We ran DD-r2SCANH with spin-orbit coupling on ZnCdBaP2 [P3m1, no. 156] and found that its calculated VBM–CBM gap is 1.4 eV.
We ran Boltzmann equation in the hybrid HSE06 on CaSnO3 [R-3] (temperature: 300) and found that its direction-averaged lattice thermal conductivity κ_lat at 300 K from the HSE06 phonon BTE is 11.43 W/mK, its lattice thermal conductivity along the least conductive direction at 300 K (BTE, HSE06) is 8.73 W/mK, its κL,max/κL,min at 300 K (HSE06, BTE) is 1.46, its average phonon linewidth as a percentage of frequency at 300 K from a BTE calculation at the HSE06 level is 1.51 % and its wave-like tunneling fraction of κL at 300 K from the Boltzmann transport equation with HSE06 is 2.54 %. In experiments on CaSnO3 (Pnma), the thermal conductivity is 0.0333 W/(cm K) (338.6 K, specimen density 5.08 g/cm3, 0.57% water absorption).
We ran GGA-PBEsol on α-titanium monoxide and found that its mean atomic volume is 10 A^3/atom. Experiment gives TiO (C2/m) a volume of 10.80 Å³/atom (diffraction).
We ran r²SCAN on the (10-10) face of Sc3Cu2AgTeSe5 [P31m, no. 157] and found that its E_surf is 0.4 J/m2.
When InRbTe2 [I4/mcm, no. 140] is calculated with r2SCAN+rVV10, the G-modulus is 13 GPa and the elastic modulus is 33 GPa.
We ran r²SCAN on Ni4CoFe [C2/m, no. 12] and found that its magnetic moment is 1.2 μB per atom.
When HfCuTlTe3 [P21/m, no. 11] is calculated with r2SCAN+rVV10, the density is 8.00 g/cm^3 and the cohesive energy (E_coh) is 4.07 eV per atom.
We ran r²SCAN on Heusler Ru2TaGa [Fm-3m] and found that its E_f is -0.7 eV per atom.